DFT results

USSe (Pnma, orthorhombic) by r²SCAN+SOC → total magnetic moment per atom 0.64 μ_B/atom [experimental value: saturation moment per atom 0.3633 μB (2 K, SQUID magnetometry)]
Cs₂Pt₂NiSe₄(110) slab (Fmmm, orthorhombic), thickness t = 8.5 Å by HSE06 → work function Φ 4.26 eV
titanium orthosilicate (TiSiO₄) (P2₁/c, monoclinic) by HSE06 → theoretical bandgap energy 3.25 eV
Mg₂Zn₂S₃Te(010) slab (Cm, monoclinic), thickness t = 8.0 Å by PBEsol → E_vac − E_CBM 3.44 eV